DFT results

PET-OMat-S (machine-learned potential) predicts that CsBr (P63/mmc) (remark: without LO-TO splitting) has a maximum zone-center phonon frequency (no LO-TO splitting) of 83 cm-1. In experiments on CsBr (Pm-3m), the highest zone-centre phonon is 76.39 cm⁻¹ (measured phonon dispersion).

PET-OMat-S (machine-learned potential) gives Al1 In1 Se2 (Pnma) a polycrystalline shear modulus in the Voigt-Reuss-Hill approximation of 8.09 GPa, a Hill Young's modulus E_H of 19.81 GPa, a Poisson's ratio (Voigt–Reuss–Hill average) of 0.225, a longitudinal sound speed in the polycrystalline material of 2.331 km/s, a speed of sound (shear waves, polycrystal) of 1.389 km/s and a Θ_D (elastic) of 147.8 K.

DFT-HSE06 predicts that Li1 Mg1 Na1 Se2 (I-4m2) has a formation energy per atom of -1.28 eV per atom.

rVV10 gives Li1 Ti2 (I4/mmm) a formation energy per atom of 0.15 eV per atom.

PET-OMAD-S (machine-learned potential) gives Al3 As3 Ga1 P1 (R3m) a bulk modulus of 69 GPa.

DFT-r2SCAN predicts that TiO2 (titanium dioxide) (P21/c) has a lowest zone-center optical phonon frequency (negative if imaginary) of 10.16 cm-1.

PBE0 gives Sr2SiGeO6 (P21) (on the lattice of Ba2SiGeO6) a calculated E_g of 6.10 eV.

HSEsol predicts that HfS (P63/mmc) has a calculated E_g of 0.00 eV.

DFT-PBEsol gives Ba1 In2 Se1 Te3 (C2) a formation energy per atom of -0.80 eV per atom.

AM05 predicts that In1 O1 Sr3 (Pm-3m) (+1% biaxial strain in the (001) plane) has an average DOS within approximately ±0.2 eV of the Fermi level of 0.937 states/eV per atom, a total energy per atom referenced to zero strain of 0.386 meV/atom and a mean in-plane normal stress in the tension-positive convention of 0.303 GPa.

DFT-PBEsol predicts that zinc silicate-III (-1% biaxial strain in the (010) plane) has a static relative permittivity of 6.9. When unstrained Zn2SiO4 (willemite, R-3) is measured, the static permittivity is 6.6 (ceramic, millimetre-wave frequency).

DFT-PBEsol gives Al5 In1 Sb6 (C222) a formation energy per atom of -0.11 eV per atom.

DFT-HSE06 gives Ba2 Ca1 S4 Sr1 (P2/m) (+2.25% uniaxial strain along [100]) a calculated smallest valence-to-conduction band gap at the same k-point of 3.135 eV, a total energy per atom referenced to zero strain of 3.005 meV/atom and an applied uniaxial stress (σ > 0 for tension) of 1.484 GPa.

DFT-PBEsol gives Ag2SnPbBr6 (Cm) (-1% biaxial strain in the (001) plane) a total energy per atom referenced to zero strain of 0.561 meV/atom and a mean in-plane normal stress in the tension-positive convention of -0.252 GPa.

DFT-r2SCAN predicts that Au2 Cu1 Pd6 Zn3 (Cmmm) (at 10 GPa) has a calculated E_g of 0.00 eV.

TM gives Cd4 Ga1 Zn1 (P4/mmm) an average DOS within approximately ±0.2 eV of the Fermi level of 0.321 states/eV per atom.

DFT-r2SCAN gives Al2 H2 Sr1 (P-3m1) (on the lattice of SrGa2H2) a calculated E_g of 0.00 eV.

DFT-r2SCAN predicts that Ni5 Sn1 (Cmmm) has a net magnetization of 0.33 μB per atom.

DFT-PBEsol gives La2 O6 Sn1 Sr1 (R-3) an average electron effective mass of 0.48 m0.

optB88-vdW predicts that ZrSe2Cl2 (P-1) has a calculated E_g of 1.27 eV.

DFT-r2SCAN predicts that As1 Be4 Na4 P3 (Imm2) has an average volume per atom of 17.5 Å3/atom.

DFT (LDA) gives C2 Si1 Ti1 (P-4m2) (-1% uniaxial strain along [110]) a calculated E_g of 0.29 eV.

mBEEF predicts that wurtzite magnesium telluride (P63mc) (at 4 GPa) has an average volume per atom of 30.9 Å3/atom. Experimentally, MgTe (P63mc) at ambient pressure has a volume of 33.00 Å³/atom (diffraction).

vdW-DF-cx predicts that Rh3 V2 (Immm) (at 16 GPa) has an average DOS within approximately ±0.2 eV of the Fermi level of 1.014 states/eV per atom.